Simulation summary

UFeC2 (space group P4/nmm, No. 129), substitutional Zr on the U site, 1-in-8 replacement by HSE -> electronic DOS in a window of about ±0.4 eV centered on the Fermi energy 0.398 states/eV per atom
BeZn3Se4 (space group P-43m, No. 215) by LDA -> computed largest energy gap near the Fermi level 1.670 eV, computed gap between the highest occupied and lowest unoccupied levels 1.670 eV
MoAl4 (space group Cm, No. 8) by SevenNet-l3i5 (machine-learned potential) -> mean atomic volume 16.2 Å³ per atom
Ti2NiAl3 (space group P63/mmc, No. 194) by GGA-PBEsol (remark: doubtful) -> net spin moment 0.21 μB per atom
V2Pt3Se5Te5 (space group P1, No. 1), neutral interstitial Te, periodic cell with 30 atoms by rVV10 -> electronic DOS in a window of about ±0.4 eV centered on the Fermi energy 0.474 states/eV per atom, spin polarisation near the Fermi level 24.58 %, net spin magnetisation per cell 4.183 μ_B, largest atomic spin magnetic moment 1.102 μ_B
TaNb4Se2S2 (space group C2/m), (001) surface, 13.9 Å film by HSE -> E_vac − EF 4.16 eV
Pb6S5Te (space group C2/m, No. 12), neutral Pb vacancy defect (site 1 of 2), supercell size: 36 atoms, reference: pure elements by HSE (remark: doubtful: it includes the strain energy of another functional's geometry) -> energy of formation 2.57 eV
Fe4Pt2Pd3 (space group C2/m, No. 12) by GGA-PBEsol -> net spin moment 1.50 μB per atom
Rh2Co (space group P-3m1) by HSE -> net spin moment 0.89 μB per atom
TaMoS2Se2 (space group P3m1) by HSE06+D3(BJ) -> electronic DOS in a window of about ±0.4 eV centered on the Fermi energy 0.290 states/eV per atom
Mg2Zn5Te7 (space group Imm2, No. 44), neutral Te vacancy defect (site 2 of 4), supercell size: 28 atoms, reference: pure elements by GGA-PBEsol -> energy of formation 3.20 eV
RuCoCuAl (space group F-43m, No. 216), (110)-oriented surface, 6.1-Å-thick slab by GGA-PBEsol (remark: doubtful: the cell's symmetry or starting geometry may have kept it from a lower structure) -> mean NN distance 2.456 angstrom, distance between the top and bottom atomic planes of the slab 4.196 angstrom, closest atom–atom distance 2.402 angstrom
HfZrMoZn (space group F-43m, No. 216) by optB86b-vdW -> electronic DOS in a window of about ±0.2 eV centered on the Fermi energy 0.886 states/eV per atom, avg. Fermi velocity vF 3.680 10⁵ m/s
Y3AlInN5 (space group Imm2, No. 44) by LAK (remark: doubtful: it includes the strain energy of another functional's geometry) -> formation energy from the elements -1.19 eV per atom
Lu2SnGeO7 (space group Imma) by r²SCAN -> average nearest-neighbor distance around Ge (CN = 6) 1.904 angstrom
InNbO4 (space group P2/c, No. 13) by HSE -> computed band gap Eg 4.81 eV
Be2HgZnSe4 (space group Cm), (010) surface, 3.9 Å film by HISS+SOC -> computed smallest valence-to-conduction band gap at the same k-point 3.830 eV
BaMgAsH (space group P3m1) by HISS -> computed smallest valence-to-conduction band gap at the same k-point 3.267 eV, hole eff. mass (directional harmonic avg.) 0.580 m_e
Sr2CuFeO3S (space group P4/nmm) by r2SCAN+rVV10 -> electronic DOS in a window of about ±0.4 eV centered on the Fermi energy 0.118 states/eV per atom, spin polarisation near the Fermi level -46.75 %, largest atomic spin magnetic moment 3.788 μ_B [lab value: ordered moment 3.42 μB (for Fe, 1.5 K, neutron powder diffraction)]
BiNbO4 (space group P-1) by HSE -> formation energy from the elements -2.14 eV per atom
NiPS (space group P21/c, No. 14) by GGA-PBEsol -> lowest q = 0 optical phonon frequency ν_opt (minus sign if imaginary) 115.6 1/cm
CaGaSn (space group P63/mmc), neutral Ga vacancy, 36-atom cell by r²SCAN -> electronic DOS in a window of about ±0.4 eV centered on the Fermi energy 0.196 states/eV per atom
Sc2Sb2Se3S3 (space group Pm, No. 6) by LDA (remark: doubtful: it includes the strain energy of another functional's geometry) -> formation energy from the elements -1.06 eV per atom
Ir2PdSi2 (space group P4/mbm, No. 127), neutral Si vacancy defect, periodic cell with 40 atoms by r²SCAN -> electronic DOS in a window of about ±0.4 eV centered on the Fermi energy 0.368 states/eV per atom
Co3Rh2NiAl6 (space group Immm, No. 71) by HISS -> computed band gap Eg 0.00 eV
Rb2Li2PbO4 (space group C2/m, No. 12), (010)-oriented surface, 6.9-Å-thick slab by HISS -> ionization potential (IP) 5.33 eV
δ-WN, substitutional La on the W site, 1-in-18 replacement by HSE -> electronic DOS in a window of about ±0.4 eV centered on the Fermi energy 0.159 states/eV per atom
Pb3CdTe4 (space group Cmmm, No. 65), substitutional Ag on the Pb site (site 2 of 2), 1-in-12 replacement by HSE (remark: doubtful: it includes the strain energy of another functional's geometry) -> substitutional energy 1.14 eV
Sr5Pb3F (space group Fmmm, No. 69), neutral interstitial F, supercell size: 36 atoms, reference: pure elements by r2SCAN+SOC (remark: doubtful: it includes the strain energy of another functional's geometry) -> energy of formation -4.89 eV
BiInO3 (space group Pnma, No. 62), (001)-oriented surface, 11.2-Å-thick slab by HSE -> conduction band minimum below the vacuum level 2.27 eV
InGa5Al2N8 (space group C222, No. 21), neutral N-on-Ga antisite (site 2 of 3), supercell size: 32 atoms, reference: pure elements by MACE-MPA-0+D3(BJ) (machine-learned potential) -> energy of formation 6.78 eV
MnCo2Sn (space group Fm-3m), Ga substituting for Sn, 25% Ga by r²SCAN -> electronic DOS in a window of about ±0.4 eV centered on the Fermi energy 0.646 states/eV per atom, spin polarisation near the Fermi level -4.86 %, net spin magnetisation per cell 20.22 μ_B, largest atomic spin magnetic moment 3.561 μ_B